Simulation summary

VW in Cmmm, orthorhombic, -2% (001) biaxial strain | revPBE | density of states at the Fermi level: 0.928 states/eV per atom | mean Fermi velocity: 4.890 10⁵ m/s | energy relative to the unstrained cell: 13.49 meV/atom | mean in-plane stress, positive in tension: -7.618 GPa
ZrNiCu in P-62m, hexagonal, +0.75% [1-100] uniaxial strain | DFT-LDA | density of states within about 0.2 eV of the Fermi level: 0.735 states/eV per atom
MgTlGe in P63mc, hexagonal | r2SCAN meta-GGA | density of states within about 0.2 eV of the Fermi level: 0.388 states/eV per atom
WMoO6 in P4/nmm, tetragonal | DFT (PBEsol) | formation energy: -2.08 eV/atom
YSc3AlN5 in Cm, monoclinic, +0.5% (010) biaxial strain | DFT (PBEsol) | strain normal to the (010) plane: -0.319 %
Hf2ZrC3 in P-3m1, trigonal, at the lattice parameters of Hf2TiC3 | DFT (PBEsol) | density of states within about 0.2 eV of the Fermi level: 0.138 states/eV per atom | Drude plasma energy (mean over directions): 3.454 eV | Drude plasma energy (in the basal plane): 3.426 eV | Drude plasma energy (along c): 3.507 eV | resistivity times mean free path, ρλ (mean over directions): 28.24 10⁻¹⁶ Ω m² | resistivity times mean free path, ρλ (in the basal plane): 29.11 10⁻¹⁶ Ω m²
HfTi3Si4 in Pm, monoclinic, +2% (001) biaxial strain | DFT (PBEsol) | calculated band gap: 0.00 eV
MnS in P63/mmc, on the lattice of MnSe | DFT (PBEsol) | largest spin moment on one atom: 4.096 μB; vs expt.: unstrained MnS (Fm-3m): ordered moment = 4.54 μB (powder, for Mn, 4.2 K, neutron diffraction)
FeCl3 in Pm-3m, at 2 GPa | DFT (PBEsol) | net magnetic moment: 0.00 μB/atom
VMoC in P3m1 | SevenNet-l3i5 (machine-learned potential) | elastic constant C44: 72.74 GPa | Poisson's ratio (Hill average): 0.341 | longitudinal speed of sound in a polycrystal: 6.363 km/s | transverse speed of sound in a polycrystal: 3.129 km/s | elastic Debye temperature: 458.1 K
InGa2Al3N6 in Pm, monoclinic | MACE-MPA-0 (machine-learned potential) | volume: 11.8 Å³/atom
NbTaSi2 in Pmm2 | DFT (PBE) | density of states within about 0.2 eV of the Fermi level: 0.378 states/eV per atom
CuPt-ordered In2PAs in R3m, rhombohedral, +1.5% (0001) biaxial strain | DFT (PBE) | energy relative to the unstrained cell: 3.922 meV/atom | mean in-plane stress, positive in tension: 1.650 GPa
tantalum arsenide in P63mc, hexagonal | DFT (PBE) | volume: 20.5 Å³/atom
CaTiCo10 in P6/mmm, -3% biaxial strain in the (0001) plane | DFT (PBE) (remark: doubtful) | net magnetic moment: 1.13 μB/atom
FeRuCo2Ni2 in Pm, monoclinic | DFT (PBEsol) | density of states within about 0.2 eV of the Fermi level: 1.359 states/eV per atom | spin polarisation near the Fermi level: -24.62 % | largest spin moment on one atom: 2.348 μB